First-principles data

With GW (G0W0 from PBE), we obtain for wurtzite AlN [P63mc] (+3% uniaxial strain along [11-20]) a theoretical lowest direct bandgap of 5.562 eV. As measured, unstrained AlN (P63mc) has a band gap of 6.19 eV (7 K).
Calculations on CsRbSnF6 [P3m1] (+1% biaxial strain in the (10-10) plane) with PBE0@PBE yield a theoretical lowest direct bandgap of 8.588 eV.
With SCAN, we obtain for BaSrZr2O6 [Amm2] (-3% biaxial strain in the (100) plane) a theoretical lowest direct bandgap of 3.995 eV.
Calculations on C [Fd-3m] (-3% [001] uniaxial strain, lateral dimensions fixed) with GGA-PBE yield a theoretical lowest direct bandgap of 5.118 eV. In experiments on unstrained C (diamond, Fd-3m), the smallest direct gap is 7.12 eV (single crystal, 133 K, reflectance).
With PBE0@PBE, we obtain for GaAl2Sb3 [P3m1] a theoretical lowest direct bandgap of 1.555 eV.
Calculations on MgCdZn2S4 [P3m1] (+1.5% uniaxial strain along [11-20]) with PBE0@PBE yield a theoretical lowest direct bandgap of 3.276 eV.
With GGA-PBEsol, we obtain for a free-standing 2D crystal of SnGeS2Se2 (uniaxially strained by -2% along a shortest lattice vector) (remark: doubtful: the gap is so narrow that the bands may be crossed or inverted) a theoretical lowest direct bandgap of 0.286 eV.
With GGA-PBE, we obtain for PbCdS2 [P3m1] (at 4.5 GPa) a theoretical lowest direct bandgap of 1.809 eV.
Calculations on Ru2GeSi [P21] with GGA-PBE (remark: doubtful: the gap is so narrow that the bands may be crossed or inverted) yield a theoretical lowest direct bandgap of 0.256 eV. Measurements on RuSi0.5Ge0.5 (alloy, P213) find a band gap of 0.2 eV (electrical transport).
With PBE+U, we obtain for brookite TiO2 [Pbca] (+1.6% biaxial strain in the (010) plane) a theoretical lowest direct bandgap of 2.715 eV. Measurements on unstrained TiO2 (brookite, Pbca) find a band gap of 3.2 eV.
With GGA-PBEsol, we obtain for FeZrO3 [R-3] (remark: not the ground state; doubtful: the gap is so narrow that the bands may be crossed or inverted) a theoretical lowest direct bandgap of 0.163 eV.
Calculations on Ba2ZrTiO6 [Fm-3m] with GW (G0W0 from PBE) yield a theoretical lowest direct bandgap of 3.796 eV.
Calculations on CdI2-type SnSe2 (-2.25% [1-100] uniaxial strain, lateral dimensions fixed) with LDA (VWN) (remark: doubtful: the gap is so narrow that the bands may be crossed or inverted) yield a theoretical lowest direct bandgap of 0.812 eV. Measurements on unstrained SnSe2 (CdI2 type, P-3m1) find a smallest direct gap of 1.62 eV (single crystal, 300 K, forbidden direct transitions, optical absorption edge).
With r2SCAN0, we obtain for rutile GeO2 [P42/mnm] a theoretical lowest direct bandgap of 4.741 eV. Measurements on GeO2 (P42/mnm) find a band gap of 4.68 eV (rutile, 10 K, optical absorption).
With r2SCAN+rVV10, we obtain for Pb2LaTaO6 [Pmm2] a theoretical lowest direct bandgap of 2.302 eV.
With r²SCAN, we obtain for YLaSi2O7 [C2] a theoretical lowest direct bandgap of 5.422 eV.
Calculations on zinc-blende ZnO with GW (G0W0 from PBE) yield a theoretical lowest direct bandgap of 1.671 eV. Experimentally, ZnO (F-43m) has a band gap of 3.27 eV (zinc blende).
Calculations on a free-standing 2D crystal of PbO with GGA-PBE yield a theoretical lowest direct bandgap of 2.496 eV.
With GGA-PBE, we obtain for ordered Hf0.5Ti0.5O2 [I-4m2] a theoretical lowest direct bandgap of 2.484 eV.
Calculations on TiSnS4 [P-3m1] (at 1 GPa) with vdW-DF-cx (remark: doubtful: the gap is so narrow that the bands may be crossed or inverted) yield a theoretical lowest direct bandgap of 0.402 eV.
Calculations on Sc2Ge2Te5 [P-3m1] (at 8 GPa) with GW (G0W0 from PBE) yield a theoretical lowest direct bandgap of 0.464 eV.
Calculations on ZnIn2Se4 [Aem2] with r²SCAN yield a theoretical lowest direct bandgap of 1.389 eV. When ZnIn2Se4 (alloy, I-42m) is measured, the smallest direct gap is 1.82 eV.
Calculations on rhombohedral BiAlO3 [R3c] with rSCAN yield a theoretical lowest direct bandgap of 3.440 eV.
Calculations on a free-standing 2D crystal of ordered WS1.5Se0.5 (+1% in-plane uniaxial strain perpendicular to the shortest lattice vector, other dimensions fixed) with r²SCAN yield a theoretical lowest direct bandgap of 1.927 eV.